Lattice constant a: theory against experiment

filled skutterudite SmFe4P12. Calculations give 7.796 Å with PBE. Measurements give 7.803 Å.

CaAgBi (P63mc). Calculations give 4.85 Å with r²SCAN. In the lab it is 4.802 Å (powder XRD).

rock-salt CsH (Fm-3m). Calculations give 6.385 Å with r²SCAN, 6.259 Å with PBEsol and 6.39 Å with HSE06. Measurements give 6.38 Å (NaCl type (B1)).

LaNiBN (P4/nmm). Calculations give 3.705 Å with PBEsol, 3.739 Å with r²SCAN and 3.698 Å with LDA. In the lab it is 3.72 Å.

C15 TaCo2 (Fd-3m). Calculations give 6.754 Å with r²SCAN, 6.582 Å with LDA and 6.643 Å with PBEsol. In the lab it is 6.72 Å (β, C15 Cu2Mg type, high-temperature phase), 6.765 Å (MgCu2 type) and 6.761 Å (C15, 298 K).

VSe (P63/mmc). Calculations give 3.651 Å with PBEsol. In the lab it is 3.66 Å (NiAs type, 298 K), 3.587 Å (hexagonal), 3.58 Å (diffraction) and 3.59 Å (NiAs type).

Ag3Sn (P63/mmc). Calculations give 6.035 Å with r²SCAN. Experiment gives 2.98 Å (hcp).

UNCl (P4/nmm). Calculations give 3.914 Å with rVV10 and 3.815 Å with PBEsol. Measurements give 3.979 Å (diffraction).

EuGa4 (I4/mmm). Calculations give 4.332 Å with PBEsol and 4.431 Å with PBE. Experiment gives 4.407 Å and 4.389 Å (BaAl4-type tetragonal, single crystal, 30 K, single-crystal TOF neutron diffraction).

CsCl (Pm-3m). Calculations give 3.975 Å with LDA. Experiment gives 4.11 Å (CsCl type, form stable below 445 C), 4.115 Å (diffraction), 4.12 Å (CsCl type, from d-spacing of (100), powder X-ray diffraction) and 4.123 Å.

HfMn (Fd-3m). Calculations give 11.44 Å with PBEsol. In the lab it is 11.812 Å (Ti2Ni type).

LiMoN2 (R3m). Calculations give 2.902 Å with PBE. Measurements give 2.867 Å (powder, neutron diffraction).